Computed values

Within optB88-vdW, CaMnS₂O₈ in C2/m, monoclinic is found to have a volume of 13 A^3/atom.
Ag2CuAl in P2/m was studied in PET-OMat-S (machine-learned potential), where its volume equals 16 A^3/atom.
La₃Te₂S in P3̄m1, trigonal was studied in DFT (LDA), where its volume equals 29 A^3/atom.
Within rVV10, Ta₂AuAl in P4/mmm, tetragonal is found to have a volume of 17 A^3/atom.
Within DFT (r2SCAN), vacancy-ordered double perovskite cesium tellurium bromide in Fm3̄m, cubic is found to have a volume of 38 A^3/atom. Measurements on it find a volume of 35.71 Å³/atom (diffraction).
Within EAM (force field), AgCuAl₂ in Cm, monoclinic (remark: doubtful: it relaxed to a cell whose proportions differ from the given one's by over 8%) is found to have a volume of 16 A^3/atom.
TaNiGa in P6̄m2, hexagonal was studied in MACE-MPA-0 (machine-learned potential), where its volume equals 14 A^3/atom.
Within DFT (LDA), Al in R-3m is found to have a volume of 23 A^3/atom. Experimentally, Al (Fm-3m) has a volume of 16.41 Å³/atom (diffraction).
Within r2SCAN+D3(BJ)+SOC, Cd2STe in Pmn21 (at 1.5 GPa) is found to have a volume of 29 A^3/atom.
PdAg in Pmmn, orthorhombic was studied in mBEEF, where its volume equals 16 A^3/atom.
Within hybrid DFT (HSE06), BaSr3Mg4 in Im-3m is found to have a volume of 39 A^3/atom.
CaZrGeO5 in C2/c (+0.8% biaxial strain in the (001) plane) was studied in DFT (r2SCAN), where its volume equals 14 A^3/atom.
HfThCl₈ in I4̄m2, tetragonal ((110) in-plane biaxial strain of +0.5%) was studied in DFT (PBEsol), where its volume equals 25 A^3/atom.
SbNO in Cc, monoclinic was studied in DFT (PBEsol), where its volume equals 20 A^3/atom.
Within CHGNet 0.3.0 (machine-learned potential), L12 TiPd₃ ([111] axis strained uniaxially by +1.5%) is found to have a volume of 15 A^3/atom. As measured, unstrained TiPd3 (Pm-3m) has a volume of 13.94 Å³/atom (diffraction).
BeHg₂ZnTe₄ in R3m, rhombohedral was studied in MACE-MPA-0 (machine-learned potential), where its volume equals 31 A^3/atom.
Within DFT (PBEsol), Fr₂Li₂Hg₂TeSe₃ in C2, monoclinic is found to have a volume of 30 A^3/atom.
BaInAlGe₂ in P3m1, trigonal was studied in DFT (r2SCAN), where its volume equals 27 A^3/atom.
TbSH in P4/nmm, tetragonal was studied in SevenNet-0 (machine-learned potential), where its volume equals 16 A^3/atom.
potassium dichloroiodate in C2/c, monoclinic was studied in rMS-RPBEl, where its volume equals 47 A^3/atom. As measured, KICl2 (P21/c) has a volume of 33.47 Å³/atom (diffraction).
Within DFT (PBEsol), B2 AlIr is found to have a volume of 13 A^3/atom.
ZrTi2O in Cmmm was studied in hybrid DFT (HSE06), where its volume equals 15 A^3/atom.
Within PET-OMat-S (machine-learned potential), Ta₃NbRh₄ in I4/mmm, tetragonal is found to have a volume of 16 A^3/atom.
Within DFT (r2SCAN), RhNiAl₂ in Fm3̄m, cubic is found to have a volume of 13 A^3/atom.
Within rVV10, Sn₂TeSe₆ in C2/m, monoclinic is found to have a volume of 28 A^3/atom.
Within SevenNet-0 (machine-learned potential), MgCd₂ZnS₄ in R3m, rhombohedral is found to have a volume of 24 A^3/atom.
Within DFT (LDA), Sn₃Si₄C₃ in R3m, rhombohedral ((0001) in-plane biaxial strain of +1%) is found to have a volume of 17 A^3/atom.
ZrNb₂C₂ in Immm, orthorhombic was studied in HSEsol+SOC, where its volume equals 14 A^3/atom.
Cd2Mg2HgZnS6 in Cm was studied in DFT (r2SCAN), where its volume equals 24 A^3/atom.
Within CHGNet 0.3.0 (machine-learned potential), zeta′-Au₅Sn ([0001] axis strained uniaxially by -0.75%) is found to have a volume of 19 A^3/atom. Experimentally, unstrained Au5Sn (R32) has a volume of 17.88 Å³/atom (diffraction).
Within DFT (LDA), TiRhCuSn in F4̄3m, cubic is found to have a volume of 15 A^3/atom.
Sr₂ScRuO₆ in Fm3̄m, cubic was studied in DFT (LDA) (remark: not the ground state; doubtful), where its volume equals 12 A^3/atom.